Calculated properties

- PtBi2 in I4/mmm, +1% biaxial strain in the (001) plane: optB88-vdW atomic volume 27.0 Å³/atom [experimental value: unstrained PtBi2 (Pa-3): volume 25.09 Å³/atom (diffraction)]
- InLiO in P4/mmm, at 2.5 GPa: DFT-LDA atomic volume 12.5 Å³/atom
- Li2SnN2 in P-3m1: PBE0 calculated smallest valence-to-conduction band gap at the same k-point 4.167 eV
- CuAlI4, two-dimensional (2D) nanosheet, +1% biaxial strain in its plane: PBE+D3(BJ) frequency of the lowest Γ-point optical mode (negative values denote imaginary frequencies) -80.72 cm-1
- tetragonal barium titanate, +2.4% uniaxial strain along [001]: rigid-ion Morse (force field) (remark: doubtful) atomic volume 12.9 Å³/atom [experimental value: unstrained BaTiO3 (P4mm): volume 12.81 Å³/atom (298 K, diffraction)]
- Co2TiAg in Pmm2: MACE-MPA-0 (machine-learned potential) Voigt–Reuss–Hill shear modulus 27.15 GPa, VRH Young's modulus 75.57 GPa, Poisson's ratio (Voigt–Reuss–Hill average) 0.392, longitudinal wave speed cL in a polycrystal 4.349 km s⁻¹, polycrystalline transverse sound velocity 1.835 km s⁻¹, Debye characteristic temperature from elastic data 255.8 K
- zinc-blende boron phosphide, +2.25% biaxial strain in the (001) plane, other dimensions held: DFT (PBE) static εr 9.3 [experimental value: unstrained BP (F-43m): static permittivity 11]
- Na6AsPO8 in P23: SevenNet-0 (machine-learned potential) E_form -1.93 eV per atom